DFT results

## M-NbYO$_{4}$
r2SCAN results
volume per atom: 12.3 Å³ per atom
experiment: volume 12.36 Å³/atom (diffraction)

## Pt$_{10}$RhIr (I4/mmm)
r2SCAN results
volume per atom: 15.1 Å³ per atom

## Al$_{5}$P$_{2}$AsN$_{2}$ (I$\bar{4}$m2), at 6 gigapascals
HSE06 results
volume per atom: 15.3 Å³ per atom

## Rb2TeS2 (Cmc21), +2% biaxial strain in the (001) plane
PET-OMAD-S+D3(BJ) (machine-learned potential) results
volume per atom: 29.1 Å³ per atom